{"compound": "CdSnO3", "space_group": "R32", "method": "HSE06@PBE", "computed minimum vertical band gap [eV]": 2.137, "experimental value": "CdSnO3 (Pnma): band gap 3.0 eV (powder)"}
{"compound": "Al2TeSe", "space_group": "R3m", "method": "LDA", "mean atomic volume [Å3/atom]": 26.9}
{"compound": "ordered NiHf0.5Ti0.5O3", "space_group": "R3, #146", "system": "+0.8% biaxial strain in the (0001) plane", "method": "LDA+U", "max. atomic spin moment ms [Bohr magnetons]": 1.700}
{"compound": "RbAuO2", "space_group": "Cmcm, #63", "system": "+0.8% biaxial strain in the (001) plane", "method": "revPBE", "computed VBM–CBM gap [eV]": 1.30}
{"compound": "ordered W0.25Mo0.75S2", "space_group": "Pmm2, #25", "method": "GFN1-xTB (tight binding)", "remark": "doubtful: it relaxed to a cell whose proportions differ from the given one's by over 8%", "lowest zone-center optical phonon frequency (negative if imaginary) [cm⁻¹]": 21.73}
{"compound": "YSc4N5", "space_group": "I4/m, #87", "method": "LDA", "remark": "doubtful: it includes the strain energy of another functional's geometry", "ΔHf [eV per atom]": -2.24}
{"compound": "ordered Ga2Sb0.5P1.5As", "space_group": "Cm, #8", "system": "-2% biaxial strain in the (001) plane", "method": "SevenNet-0 (machine-learned potential)", "remark": "doubtful: it relaxed to a cell whose proportions differ from the given one's by over 8%", "ΔE vs. the undeformed cell [meV atom⁻¹]": 4.803, "average of the two in-plane principal stresses (tension taken as positive) [GPa]": -1.642}
{"compound": "4H-SiC", "system": "-3% biaxial strain in the (0001) plane", "method": "HSE06@PBE", "computed VBM–CBM gap [eV]": 2.90, "experimental value": "unstrained SiC (4H polytype, P63mc): band gap 3.26 eV"}
{"compound": "ordered Ge0.25Si0.75O2", "space_group": "C2/m, #12", "method": "LDA", "computed minimum vertical band gap [eV]": 3.804}
{"compound": "TiTaCu2", "space_group": "Pmmm, #47", "system": "on the lattice of TiTaAl2", "method": "WC", "computed VBM–CBM gap [eV]": 0.00}
{"compound": "TiO2", "space_group": "P6222", "system": "-1.5% biaxial strain in the (11-20) plane", "method": "PBEsol", "remark": "without LO-TO splitting", "highest-frequency Γ mode without LO–TO splitting [cm⁻¹]": 989, "experimental value": "unstrained TiO2 (rutile, P42/mnm): highest zone-centre phonon 826 cm⁻¹ (B2g, highest Raman-active mode)"}
{"compound": "ordered GeS0.5Se0.25Te0.25", "space_group": "Pm, #6", "system": "-2% biaxial strain in the (001) plane", "method": "LDA", "remark": "doubtful: this method may have relaxed the cell to another structure than the given one", "ΔE vs. the undeformed cell [meV atom⁻¹]": 4.124, "average of the two in-plane principal stresses (tension taken as positive) [GPa]": -2.266}
{"compound": "NiSe", "space_group": "P42/mmc", "system": "+1.5% uniaxial strain along [001]", "method": "r2SCAN", "strain averaged over the two transverse directions [%]": -0.747}
{"compound": "MnBC", "space_group": "P-6m2, #187", "method": "MACE-MPA-0 (machine-learned potential)", "B0 [GPa]": 235}
{"compound": "In2Si2O7", "space_group": "C2/m", "system": "+1.2% uniaxial strain along [100]", "method": "PBEsol", "electron effective mass m* [m₀]": 0.35}
{"compound": "Mg7Li", "space_group": "P-6m2, #187", "system": "-1% biaxial strain in the (0001) plane", "method": "PBEsol", "a [angstrom]": 6.270, "lattice parameter c [angstrom]": 5.078, "mass density [g/cm^3]": 1.701, "mean NN distance [angstrom]": 3.110, "d_min(Li–first shell) [angstrom]": 3.106, "longest Li bond length in the first coordination shell [angstrom]": 3.135}